Simulation summary

Compound; Symmetry; System; observed; Functional; Remark; Result
AgCaScF₆; P3; -; -; DFT-LDA; -; calculated minimum direct energy gap 3.781 eV
TlMgYCl₆; P312; -; -; r²SCAN+SOC; -; CBM effective mass 1.26 m₀
Zr₂TiSe₆; C2/m; -; -; MS-B86bl; -; calculated minimum direct energy gap 0.287 eV
Ti₂Ni₂GeSi; R3m; -; -; WC; -; harmonic mean of the directional hole effective masses 0.968 m₀
Cs₂CdH₄; I4/mmm; -; -; DFT (PBEsol); -; "harmonic mean of the directional hole effective masses 1.180 m₀; VRH shear modulus G 10.48 GPa; E_Hill 26.03 GPa; elastic tensor component C11 35.47 GPa; elastic tensor component C12 12.91 GPa"
MgPb2S2Se; Immm; -; -; DFT-LDA; -; E_form -0.83 eV atom⁻¹
Sr₃AuN; Pm-3m; -; -; PET-OMAD-S (machine-learned potential); without LO-TO splitting; highest optical phonon frequency at Γ 225 1/cm
Cs₂HgGeCl₆; Fm-3m; -; -; mBJ; -; CBM effective mass 0.29 m₀
HfZr₃; Pmm2; -; -; r2SCAN meta-GGA; -; E_form 0.00 eV atom⁻¹
kesterite-type CZTSe; -; -; band gap = 0.95 eV (tetragonal (kesterite or stannite), 300 K, spectroscopic ellipsometry); HSE06 hybrid DFT; -; calculated minimum direct energy gap 0.793 eV
NbIrAgAl; F-43m; -; -; r2SCAN meta-GGA; without LO-TO splitting; highest optical phonon frequency at Γ 254 1/cm
SnPb4S2Se3; Imm2; -; -; r2SCAN meta-GGA; -; E_form -0.62 eV atom⁻¹
Ba₄Zr₃PbO₁₂; Im-3m; -; -; r2SCAN meta-GGA; -; static dielectric constant 45.9
CdZn₃Se₄; Pmm2; -; CdZn3Se4 (alloy, F-43m): band gap = 2.46 eV (film, 15 K, photoluminescence); HSE06 hybrid DFT; -; calculated band-gap energy 2.00 eV
B2 RhIn; -; -2% biaxial strain in the (001) plane; -; SevenNet-0 (machine-learned potential); -; "strain-induced change in total energy 4.309 meV atom⁻¹; average in-plane stress (σxx + σyy)/2 (tensile > 0) -1.942 GPa"
Sn2GeSi2; R-3m; -1.6% biaxial strain in the (0001) plane; -; DFT (PBEsol); -; "N(E) within ~0.2 eV of EF 0.165 states/eV per atom; strain-induced change in total energy 5.134 meV atom⁻¹; average in-plane stress (σxx + σyy)/2 (tensile > 0) -2.088 GPa"
Ca₂MgSe₃; Cc; -; -; MACE-MPA-0 (machine-learned potential); -; "VRH shear modulus G 6.89 GPa; E_Hill 19.39 GPa; maximum zone-centre vibrational frequency of the computational cell 243.2 1/cm; mixing energy relative to MgSe and CaSe in the F-43m structure 18.05 meV atom⁻¹; Poisson's ratio (Hill) 0.407; longitudinal sound speed in the polycrystalline material 3.892 km s⁻¹"
Sr₂ZnCd₃Al₂Si₂; C2; -; -; DFT (PBEsol); -; N(E) within ~0.2 eV of EF 0.247 states/eV per atom
Zn3NCl2I; Pm; -; -; r²SCAN+rVV10; without LO-TO splitting; highest optical phonon frequency at Γ 607 1/cm
strontium gallate; P2₁; -; SrGa2O4 (phase not stated): optical gap = 4.7 eV (optical absorption); vdW-DF2; -; calculated band-gap energy 2.55 eV
Ca2Pt3Rh; R-3m; -; -; HSE06 hybrid DFT; -; "N(E) within ~0.2 eV of EF 0.312 states/eV per atom; VRH shear modulus G 71.40 GPa; E_Hill 183.7 GPa; elastic tensor component C11 250.6 GPa; elastic tensor component C12 101.0 GPa; elastic tensor component C13 84.15 GPa"
CuPt-ordered GaAlAs₂; -; -1.5% biaxial strain in the (0001) plane; -; SevenNet-0 (machine-learned potential); -; "strain-induced change in total energy 4.237 meV atom⁻¹; average in-plane stress (σxx + σyy)/2 (tensile > 0) -1.950 GPa"
AgPtCu; P4/nmm; -; -; EAM (force field); doubtful: it relaxed to a cell whose proportions differ from the given one's by over 8%; "elastic tensor component C44 59.22 GPa; Poisson's ratio (Hill) 0.352; longitudinal sound speed in the polycrystalline material 3.777 km s⁻¹; polycrystalline transverse sound velocity 1.806 km s⁻¹; θD from the mean sound velocity 249.8 K"
BaPdSi₂; R-3m; -; -; r2SCAN meta-GGA; -; "300 K lattice-scattering resistivity in the basal plane 27.34 uOhm cm; c-axis ρe-ph at 300 K 62.24 uOhm cm; electron-phonon coupling strength λ 0.432; mean free path of electrons at 300 K 6.699 nm"
Zr₃TaV₄Ge₄; I4mm; -; -; rev-vdW-DF2; -; atomic volume 16.5 Å³ per atom
Hf₂CdC; R-3m; -; -; PET-OMat-S (machine-learned potential); -; "VRH shear modulus G 70.53 GPa; E_Hill 176.3 GPa; elastic tensor component C11 264.9 GPa; elastic tensor component C12 62.12 GPa; elastic tensor component C13 53.68 GPa; elastic tensor component C33 199.1 GPa"
WVS₃Se; P3m1; -; -; r²SCAN+rVV10; -; atomic volume 18.5 Å³ per atom
MgSc₂Au; P4/mmm; -; -; DFT-LDA; -; E_form -0.46 eV atom⁻¹
ZrTiCo2Cu2In2; P-4m2; -0.8% biaxial strain in the (110) plane; -; DFT (PBEsol); -; atomic volume 14.6 Å³ per atom
Nb₅Si; Cmmm; on the lattice of Nb5Ga; -; PET-OMAD-S (machine-learned potential); without LO-TO splitting; highest optical phonon frequency at Γ 274 1/cm
MgCu2WO6; R3; -; -; DFT (PBEsol); without LO-TO splitting; highest optical phonon frequency at Γ 803 1/cm
CdHgS₂; P3m1; -; -; HSE06 hybrid DFT; -; calculated band-gap energy 1.13 eV